Crystal, Symmetry, System, Theory, Remark, Average volume per atom [Å³ per atom], expt.
Mn5B3, I4/mcm, -, r2SCAN meta-GGA, -, 9.1, -
Li3AsO4, P-43n, (001)-plane biaxial strain: +3%, HSE06 hybrid DFT, -, 10.7, -
LaLuAsBi, R3m, -, DFT (PBEsol), -, 28.4, -
IrSn2, Fm-3m, (110)-plane biaxial strain: -1.5%, PET-MAD-S 1.6 (machine-learned potential), -, 21.3, unstrained IrSn2 (Fm-3m): volume 21.22 Å³/atom (diffraction)
Mo, Pm-3n, -, PET-OMat-S (machine-learned potential), -, 16.0, Mo (Im-3m): volume 15.57 Å³/atom (diffraction)
Ba3Al2In4, C2/m, at 6 GPa, r2SCAN meta-GGA, -, 28.5, -
Ru7Co, Fm-3m, (001)-plane biaxial strain: +0.8%, HSE12, -, 12.9, -
TaNbRh6, P4/mmm, (001)-plane biaxial strain: -1.5%, r2SCAN meta-GGA, -, 14.2, -
Ta3Pt2Ni, P21/m, -, DFT (PBEsol), -, 15.9, -
Pd2TeSe6, P-31m, -, r2SCAN meta-GGA, -, 22.0, -
B2 RhIn, -, (001)-plane biaxial strain: +1.5%, PET-OMAD-S (machine-learned potential), -, 16.3, unstrained RhIn (Pm-3m): volume 16.32 Å³/atom (diffraction)
Zr6MnSn2, P-62m, pressurized to 2 GPa, DFT (PBEsol), -, 20.4, -
Cd3Mg3S2Se4, P3m1, -2% uniaxial strain parallel to [11-20], PET-OMAD-S (machine-learned potential), -, 25.8, -
In5GaAlP7, R3m, (0001)-plane biaxial strain: +2.4%, DFT (PBEsol), -, 24.7, -
HfTa, Pm-3m, -, PET-OMAD-S (machine-learned potential), -, 19.3, -
PbSnSe3, P4/mbm, -, r2SCAN meta-GGA, -, 27.7, -
CsRbNbCl4Br2, I-4m2, -1.5% uniaxial strain parallel to [001], r2SCAN meta-GGA, -, 31.1, -
TaNb2CN2, P-3m1, -, DFT (PBEsol), -, 10.7, -
monoclinic VTe2, -, -, rev-vdW-DF2, -, 24.2, -
tistarite (Ti2O3), -, +3% uniaxial strain parallel to [1-100], r2SCAN meta-GGA, -, 10.5, unstrained Ti2O3 (R-3c): volume 10.53 Å³/atom (diffraction)
RhNi4, I4/mmm, (001)-plane biaxial strain: +2%, r2SCAN meta-GGA, -, 11.5, -
HgPb3S3Se, Pmmm, -, r2SCAN meta-GGA, -, 26.0, -
Hf3Ta2N5, C2/m, (001)-plane biaxial strain: +1.2%, PET-MAD-S 1.6 (machine-learned potential), -, 11.4, -
HfTiNbSn, P4mm, -, r2SCAN+SOC, -, 19.5, -
PtPd2Cu6, C2/m, -, EAM (force field), -, 12.6, -
MnFe5Ni2, P42/mmc, -, PET-OMat-S (machine-learned potential), -, 11.4, -
Ba6NiAu, P-31c, -, DFT (PBEsol), -, 46.9, -
pyrite-type PtN2, -, (001)-plane biaxial strain: +1.6%, DFT (PBEsol), -, 9.5, -
Pb2Ti4O9F2, C2/m, -, PET-OMat-S (machine-learned potential), -, 12.9, -
Mn6S4SeTe, Cm, +1.5% uniaxial strain parallel to [001], HSE06 hybrid DFT, not the ground state, 25.1, -
MgAg2HfSe4, I-4, -, PET-OMat-S (machine-learned potential), -, 27.9, -
YAlCl6, C2, (001)-plane biaxial strain: +2%, r2SCAN+D3(BJ), -, 26.6, -